Computed values

Crystal, Space group, System, Functional, Volume [Å³ per atom], observed
O4RuW, No. 65, at 8 gigapascals, RPBE, 11, -
As2FeLiO7, No. 5, -, vdW-DF-C09, 12, -
GaP, No. 166, -, PBE, 21, GaP (F-43m): volume 20.24 Å³/atom (diffraction)
C6SiTa5V2, No. 160, -, PBEsol, 11, -
Lu4O4Se4Ti, No. 12, -, PBEsol, 18, -
ordered GeS0.25Se0.75, No. 6, under biaxial strain of -1% in the (001) plane, rev-vdW-DF2, 23, -
H6HgPb2, No. 139, -, rev-vdW-DF2, 13, -
MgZn5O6, Cm, -, PBE, 12, -
trigonal Te, -, -, PET-OMat-S+D3(BJ) (machine-learned potential), 33, volume 34.00 Å³/atom (diffraction)
Nb2O5, No. 59, -, SevenNet-0 (machine-learned potential), 15, Nb2O5 (C2/c): volume 11.91 Å³/atom (diffraction)
Al, -, -, r2SCAN, 16, volume 16.41 Å³/atom (diffraction)
YAlPAs, Pmm2, -, PET-OMat-S (machine-learned potential), 27, -
CaOsO2Te, P4/mmm, -, PBE, 19, -
Ba3S4Te3Zr2, No. 107, -, PBE, 32, -
BeHgTe4Zn2, No. 5, under biaxial strain of +1.6% in the (001) plane, PBEsol, 28, -
NiO, R-3m, +3% biaxial strain in the (0001) plane, rigid-ion Morse (force field), 10, unstrained NiO (Fm-3m): volume 9.08 Å³/atom (diffraction)
WZ AsGa, -, -, GFN1-xTB (tight binding), 24, AsGa (F-43m): volume 22.59 Å³/atom (diffraction)
GaAlSb2, R3m, -1.5% uniaxial strain along [11-20], PET-OMat-S (machine-learned potential), 30, -
ordered In0.5Ga0.25Al0.25Sb, No. 6, under biaxial strain of -1.6% in the (100) plane, PET-OMAD-S (machine-learned potential), 31, -
ordered MgS0.5Te0.5, No. 156, -, PET-MAD-S 1.6 (machine-learned potential), 28, -
Cr2AgTe4, Fd-3m, -1% biaxial strain in the (001) plane, PET-OMat-S (machine-learned potential), 27, unstrained Cr2AgTe4 (Fd-3m): volume 26.25 Å³/atom (diffraction)
MoN2V, No. 187, -, PET-OMAD-S (machine-learned potential), 9, -
Ca2TiSnO6, Amm2, -, LDA+U, 12, -
LaMg2O6Ta, No. 148, under biaxial strain of -2% in the (0001) plane, PBEsol, 12, -
CuIn, R-3m, -, MACE-MPA-0 (machine-learned potential), 19, -
ZrTi2V2N5, Immm, +0.5% biaxial strain in the (001) plane, SevenNet-l3i5 (machine-learned potential), 10, -
Au5O6Pb2, No. 162, -, PBE, 16, -
Ag3Pt, No. 221, -, r2SCAN, 17, -
Ga2LaO6Y, No. 123, -, PBE, 12, -
L12 AuPd3, No. 221, -, PBE, 16, -
PbSi5C5Sn, P3m1, -, rev-vdW-DF2, 14, -
Ba2O9SrTi3, No. 123, +0.5% axial strain in the [001] direction, r2SCAN, 13, -